DFT results

BaSn5 (P6/mmm) by DFT-r2SCAN → transverse sound speed c_T 1.47 km/s, Debye temperature 152 K; vs lab value: Debye temperature 182 K (roughly, from the low-temperature heat capacity, on a single crystal)